Task: estimate the DFT (r2SCAN) result for tetragonal Hf$_{2}$Pt$_{9}$Sb (hafnium platinum antimonide) (P4/mmm).
Answer: lattice constant a 4.014 Å and lattice constant c 12.14 Å

Task: estimate the DFT (r2SCAN) result for trigonal Hg$_{2}$ZnSe$_{3}$ (mercury zinc selenide) (P3m1).
Answer: lattice constant a 4.235 Å and lattice constant c 10.49 Å

Task: estimate the DFT (r2SCAN) result for orthorhombic Mg$_{2}$SiO$_{4}$ (Cmc2$_{1}$).
Answer: lattice constant a 2.764 Å, lattice constant b 9.376 Å and lattice constant c 9.365 Å

Task: estimate the DFT (PBEsol) result for PdCuSn4 (Fmmm).
Answer: lattice constant a 9.286 Å, lattice constant b 9.292 Å and lattice constant c 11.59 Å

Task: estimate the DFT (r2SCAN) result for Cu substituting for Au (next to 11 Au and 1 Ir) in IrAu8 (I4/mmm) (6.25% Cu).
Answer: lattice constant a 8.587 Å, lattice constant c 4.104 Å, mean distance from the doped site to its 12 nearest neighbours 2.842 Å and change in volume per atom -1.732 %

Q: What does DFT (r2SCAN) give for a manganese atom occupying an aluminum lattice site (next to 9 Al and 3 Mo) in monoclinic intermetallic MoAl$_{5}$ (C2/c) (1 in every 30 substituted)?
A: The lattice constant a is 8.498 Å, the lattice constant b is 4.907 Å, the lattice constant c is 9.169 Å, the mean distance from the doped site to its 12 nearest neighbours is 2.772 Å and the change in volume per atom is -0.022 %.

Q: What does DFT (r2SCAN) give for Al27CuNi17 (R3m)?
A: The lattice constant a is 12.04 Å and the lattice constant c is 14.59 Å.

Task: estimate the DFT (r2SCAN) result for InGa4Al3N8 (Pm).
Answer: lattice constant a 5.552 Å, lattice constant b 3.191 Å and lattice constant c 10.37 Å

Task: estimate the DFT (r2SCAN) result for a carbon atom occupying a nitrogen lattice site (site 4 of 5) in monoclinic In$_{3}$Ga$_{3}$N$_{5}$As (Cm) (1 in every 15 substituted).
Answer: lattice constant a 13.16 Å, lattice constant b 3.405 Å, lattice constant c 8.429 Å, mean distance from the doped site to its 4 nearest neighbours 2.113 Å and change in volume per atom -0.368 %

Task: estimate the DFT (r2SCAN) result for W substituting for As in Ag3AsSe4 (Pmn21) (1 in 4).
Answer: lattice constant a 8.252 Å, lattice constant b 7.282 Å, lattice constant c 6.963 Å, mean distance from the doped site to its 4 nearest neighbours 2.343 Å and change in volume per atom 3.294 %

Task: estimate the DFT (r2SCAN) result for AlGaN2 (P3m1).
Answer: lattice constant a 3.145 Å and lattice constant c 5.097 Å

Q: What does hybrid DFT (HSE06) give for Rb2LaBiSe4 (P2/m)?
A: The lattice constant a is 7.594 Å, the lattice constant b is 4.388 Å and the lattice constant c is 8.376 Å.

Task: estimate the DFT (PBEsol) result for a nitrogen atom occupying an oxygen lattice site (next to 1 As and 3 H) in monoclinic NaH$_{4}$AsO$_{5}$ (P2$_{1}$/m) (10% N doping).
Answer: lattice constant a 5.514 Å, lattice constant b 7.182 Å, lattice constant c 5.804 Å and change in volume per atom 0.764 %

Experiment gives CuInS2 (P-4m2) a = 3.932, c = 5.498 Å (single crystal, single-crystal X-ray diffraction).
Task: estimate the hybrid DFT (HSE06) result for CuAu-ordered CuInS2 (P-4m2).
Answer: lattice constant a 3.949 Å and lattice constant c 5.523 Å

Task: estimate the DFT (PBEsol) result for HoCsSe2 (R-3m) (remark: doubtful: the cells may be in different spin or electronic states, so their differences needn't come from the stated change).
Answer: lattice constant a 4.195 Å and lattice constant c 24.57 Å

Q: What does DFT (r2SCAN) give for a tungsten atom occupying a vanadium lattice site in rhombohedral Hf$_{2}$Nb$_{2}$VC$_{5}$ (hafnium niobium vanadium carbide) (R3m) (1 in every 4 substituted)?
A: The lattice constant a is 3.185 Å, the lattice constant c is 38.71 Å, the mean distance from the doped site to its 6 nearest neighbours is 2.190 Å and the change in volume per atom is 0.656 %.